DFT-PBEsol predicts that rhombohedral Fe₃Ni₅ (space group R-3m) (pressure: 7.5 GPa) has a net magnetic moment of 1.29 μB/atom.
DFT-HSE06 gives cubic Cs₃ScF₆ (cesium hexafluoroscandate) (space group Fm-3m) (keeping the Cs₃TbF₆ lattice) a mean electron effective mass of 0.48 m_e.
HSE06+D3 gives monoclinic C₂H₈FN₄O₄P (space group Cc) a shortest distance from P to its first shell of neighbours of 1.480 Å and a longest distance from P to its first shell of neighbours of 1.572 Å.
rVV10 gives Hf3Ta2Se9Te (space group P3m1) a volume of 25.1 Å³/atom.
r2SCAN+D3(BJ) predicts that C6H3I2NSe3 (space group P-1) (+3% uniaxial strain along [010], other dimensions held) has an energy relative to the unstrained cell of 0.730 meV/atom and a uniaxial stress, positive in tension of 0.402 GPa.
PET-MAD-S 1.6 (machine-learned potential) gives monoclinic Al₃GaN₃P (space group Cm) a shear modulus (Hill average) of 88.78 GPa, a Young's modulus (Hill average) of 224.6 GPa, a highest zone-centre vibration of the computed cell of 733.7 cm⁻¹, an energy relative to the Pm order of -4.623 meV/atom, a Poisson's ratio (Hill average) of 0.265 and a Vickers hardness (empirical estimate) of 13.40 GPa.
DFT-PBEsol predicts that tetragonal Bi₂In₉Sn (space group P4/mmm) (+1% biaxial strain parallel to (001)) has a density of states within about 0.4 eV of the Fermi level of 0.518 states/eV per atom.
DFT-HSE06 predicts that Ni3GaC (space group Pm-3m) has a calculated band gap of 0.00 eV.
DFT-HSE06 gives tetragonal Pd₈Tl (space group I4/mmm) (remark: doubtful: it includes the strain energy of another functional's geometry) a formation energy of -0.19 eV/atom.
rigid-ion Morse (force field) predicts that orthorhombic Ni₂O₅Sr₃ (space group Cmmm) (remark: doubtful: it relaxed to a cell whose proportions differ from the given one's by over 8%) has a volume of 14.0 Å³/atom.
DFT-PBEsol gives orthorhombic Au₅Cr (space group Cmmm) a net magnetic moment of 0.70 μB/atom.
PET-OMat-S (machine-learned potential) predicts that tetragonal Pd₂Si₂TiZr (space group I-4) has a volume of 18.5 Å³/atom.
r2SCAN+D3(BJ) predicts that monoclinic Br₅Lu₂ (space group P2₁/m) (-3% uniaxial strain parallel to [010]) has an energy relative to the unstrained cell of 5.457 meV/atom and a uniaxial stress, positive in tension of -2.131 GPa.
DFT-PBEsol predicts that orthorhombic Au₂HfK₂Te₄ (space group C222) has a formation energy of -0.60 eV/atom.
DFT-r2SCAN gives MoNi3Si5 (space group P3m1) a density of states within about 0.2 eV of the Fermi level of 0.346 states/eV per atom.
mBJ gives tetragonal GeHg₂Te₄ (space group I-4) a calculated smallest direct gap of 0.692 eV. As measured, it has a band gap of 0.4 eV (polycrystal, Goldsmid-Sharp estimate from the measured Seebeck maximum).
HSE12 gives hexagonal Bi₂Hf₃VZr₃ (space group P-62m) a density of states within about 0.2 eV of the Fermi level of 0.587 states/eV per atom.
r2SCAN+rVV10 gives monoclinic SnS (tin(II) sulfide) (space group P2₁/m) (+1% biaxial strain parallel to (001)) a longest distance from Sn to its first shell of neighbours of 3.283 Å and a strain normal to the (001) plane of -0.592 %.
MACE-MPA-0 (machine-learned potential) gives trigonal Fe₄HfZr (space group P-3m1) a shear modulus (Hill average) of 58.47 GPa, a Young's modulus (Hill average) of 156.0 GPa, an elastic constant C11 of 237.6 GPa, an elastic constant C12 of 119.4 GPa, an elastic constant C13 of 110.3 GPa and an elastic constant C33 of 257.4 GPa.
PET-MAD-S 1.6 (machine-learned potential) gives monoclinic Ca₂GeS₄ (space group P2₁/m) (-1.2% uniaxial strain parallel to [001]) a volume of 22.9 Å³/atom.
revTPSS gives trigonal N₃TiVZr (space group P3m1) a density of states within about 0.2 eV of the Fermi level of 0.522 states/eV per atom.
DFT (LDA) predicts that rhombohedral GeC (germanium carbide) (space group R3m) (remark: doubtful: it includes the strain energy of another functional's geometry) has a formation energy of 0.45 eV/atom.
TM predicts that Co2FeAl (space group Fm-3m) has a volume of 11.2 Å³/atom.
PET-OMat-S (machine-learned potential) gives tetragonal CuNb₂Ru (space group P4/mmm) a formation energy of 0.01 eV/atom.
DFT-r2SCAN predicts that Mn3N (space group P6322) (+1.6% biaxial strain in the (10-10) plane) has a volume of 11.8 Å³/atom.
GAM predicts that orthorhombic BaO₄SnSr (space group Cmc2₁) has a formation energy of -2.09 eV/atom.
r2SCAN+D3(BJ) gives tetragonal AgAu₂Zn (space group P4/mmm) a density of states within about 0.2 eV of the Fermi level of 0.266 states/eV per atom and a mean Fermi velocity of 10.43 10⁵ m/s.
DFT-r2SCAN predicts that orthorhombic CuO₂Sr has a volume of 14.3 Å³/atom.
r2SCAN+D3(BJ) gives LaFCl2 (space group R3m) (at 4 GPa) a hole mass (harmonic mean over directions) of 0.908 m_e.
DFT-PBEsol gives tetragonal Ba₂CuO₇Si₂ (space group P-42₁m) (pressure: 4 GPa) a volume of 14.5 Å³/atom. In experiments on Ba2CuO7Si2 (P-421m) at ambient pressure, the volume is 15.19 Å³/atom (diffraction).
MS-B86bl gives Zr6Ge2N (space group P-31m) (+2% biaxial strain in the (11-20) plane, other dimensions held) a density of states within about 0.2 eV of the Fermi level of 0.857 states/eV per atom.
MACE-MPA-0 (machine-learned potential) predicts that monoclinic MgO₈P₂Sn (space group C2/m) has a shear modulus (Hill average) of 55.97 GPa, a Young's modulus (Hill average) of 133.7 GPa, a Poisson's ratio (Hill average) of 0.195, a longitudinal speed of sound in a polycrystal of 6.194 km/s, a transverse speed of sound in a polycrystal of 3.813 km/s and an elastic Debye temperature of 547.6 K.